formula	space group	method	result	lab value
V2WO8	Cmm2, #35	HSE	calculated direct band gap 2.95 eV	-
Ag2MgGeTe4	I-42m	HSE	calculated band gap 0.78 eV	-
Ba3AlO4	I4/mcm	r²SCAN	plasma energy (minimum over polarisation directions) 1.39 eV; principal plasma energy ratio ħω_p,mid/ħω_p,max 0.74; solar-weighted absorptance of a planar surface 85 %; luminous transmittance in daylight (10 nm film) 80 %; plasmonic FOM (−Re ε/Im ε) at 633 nm 0.00; reflectance (633 nm) 15 %	-
Tl2MgNiAl10F36	P-1, #2	r²SCAN	mean free path above which phonons carry half of the heat at 300 K (Boltzmann transport, r²SCAN) 2.6 nm; fractional four-phonon contribution to the inverse lifetime of heat-carrying phonons at 300 K from Boltzmann transport theory at the r2SCAN level 9.3 %	-
Li2Cu3Ag	R-3m	r²SCAN	atomic volume 14.7 Å3/atom	-
BeTaBO5	P2_1/c, #14	HSE	calculated direct band gap 5.09 eV	-
Pb7Bi4Te11Se2	P-1, #2	r²SCAN	G-modulus 19 GPa; modulus of elasticity in tension 46 GPa	-
barium monoxide	P6_3/mmc, #194	r²SCAN	high-frequency dielectric constant ε_∞ 3.44; lowest zone-centre optical mode frequency 78 cm^-1; highest Γ-point phonon frequency including LO–TO splitting 424 cm^-1; average polar-mode frequency ⟨ω⟩ 127 cm^-1	BaO (Fm-3m): electronic permittivity 3.83